Computed values

According to r2SCAN+D3(BJ), the (010) surface of MgIn2 in C2/m (6.5 Å film) has a density of states within about 0.2 eV of the Fermi energy of 0.521 states/eV per atom. According to r²SCAN, B19 TiAu has a density of states within about 0.2 eV of the Fermi energy of 0.678 states/eV per atom, a mean carrier speed at the Fermi energy of 3.664 10⁵ m/s, a degree of spin polarisation around EF of 32.25 % and a largest atomic spin magnetic moment of 0.817 μB. Measurements on it find an ordered moment of 0.15 μB (orthorhombic Pmma, for Ti, neutron diffraction). At the PBE level, the (11-20) face of CoAg in R-3m (d_slab = 4.1 Å) shows a density of states within about 0.2 eV of the Fermi energy of 1.020 states/eV per atom, a degree of spin polarisation around EF of -67.98 % and a largest atomic spin magnetic moment of 1.932 μB. At the PBE level, the (11-20) face of Sn2AsI in R-3m (d_slab = 6.4 Å) shows a density of states within about 0.2 eV of the Fermi energy of 0.353 states/eV per atom. According to LDA, GaSn in I-4m2 has a density of states within about 0.2 eV of the Fermi energy of 0.530 states/eV per atom and a mean carrier speed at the Fermi energy of 10.98 10⁵ m/s. At the LDA level, the (11-20) surface of BaAlSi in P-6m2 (10.7 Å film) shows a density of states within about 0.2 eV of the Fermi energy of 0.642 states/eV per atom. At the PBEsol level, the (100) face of Ni3Fe in Pmmn (d_slab = 6.0 Å) shows a density of states within about 0.2 eV of the Fermi energy of 1.181 states/eV per atom, a degree of spin polarisation around EF of -70.08 % and a largest atomic spin magnetic moment of 2.874 μB. According to PBE+D3(BJ), cadmium monoxide (CdO) in Fm-3m has a density of states within about 0.2 eV of the Fermi energy of 0.037 states/eV per atom. At the LDA level, the (001) face of B27 titanium monosilicide (d_slab = 7.5 Å) shows a density of states within about 0.2 eV of the Fermi energy of 1.009 states/eV per atom. At the PBEsol level, the (100) face of HfTiN in Pmn21 (d_slab = 4.7 Å) shows a density of states within about 0.2 eV of the Fermi energy of 0.996 states/eV per atom. According to PBE, the (001) face of orthorhombic nickel monosilicide in Pnma (d_slab = 14.1 Å) has a density of states within about 0.2 eV of the Fermi energy of 0.431 states/eV per atom. At the LDA level, the (0001) surface of Cu3Sn in P63/mmc (4.2 Å film) shows a density of states within about 0.2 eV of the Fermi energy of 0.479 states/eV per atom.